DFT results

| Crystal | Space group | System | Method | Remark | Result | experiment |
|---|---|---|---|---|---|---|
| FeGe2 | I4/mcm | at 9 GPa | HSE06 | - | computed bandgap energy 0.00 eV | FeGe2 (I4/mcm) at ambient pressure: band gap = 0 eV (metallic, no gap) |
| Al3As2P | P3m1, #156 | - | PET-OMAD-S (machine-learned potential) | - | lowest zone-centre optic mode frequency (negative when imaginary) 60.00 cm⁻¹; lattice thermal conductivity at 300 K, averaged over x, y and z 43.98 W m⁻¹ K⁻¹; in-plane (⊥ c) lattice thermal conductivity at 300 K 48.84 W m⁻¹ K⁻¹; lattice thermal conductivity in the c direction at 300 K 34.26 W m⁻¹ K⁻¹; isotropic average of the lattice thermal conductivity tensor at 300 K in the absence of isotopic disorder 43.98 W m⁻¹ K⁻¹ | - |
| CoRuTaZn | F-43m, #216 | - | LDA | - | E_form -0.32 eV atom⁻¹ | - |
| ordered Mg0.25Hg0.375Zn0.375S | P3m1, #156 | - | r2SCAN+D3(BJ) | - | computed smallest direct gap 0.821 eV | - |
| Pb4Sn2SeTe5 | P3m1 | - | r²SCAN | - | E_form -0.45 eV atom⁻¹ | - |
| AgAsCdO4 | I-4, #82 | - | MACE-MPA-0 (machine-learned potential) | - | second-order elastic constant C44 13.40 GPa; polycrystalline Poisson's ratio ν (Hill average) 0.335 | - |
| Ag4Br5Na | I4/mmm, #139 | -1.6% biaxial strain in the (001) plane | GFN1-xTB (tight binding) | without LO-TO splitting | highest Γ-point phonon frequency 158 cm⁻¹ | - |
| CaO4W | P2/c, #13 | +0.8% biaxial strain in the (100) plane | r²SCAN | - | computed bandgap energy 3.85 eV | - |
| Mn2FeNi | Pmm2 | at 4 GPa | HSE06 | - | mean atomic volume 9.9 Å³ per atom | - |
| AsFO3S | P2_1/m, #11 | - | PBEsol | doubtful | mean atomic volume 16.6 Å³ per atom | - |
| HfSnSe2Te2 | P-3m1 | - | rev-vdW-DF2 | - | lowest zone-centre optic mode frequency (negative when imaginary) 28.80 cm⁻¹ | - |
| Hf4CN2 | I4/mmm | - | r²SCAN | - | mean atomic volume 13.6 Å³ per atom | - |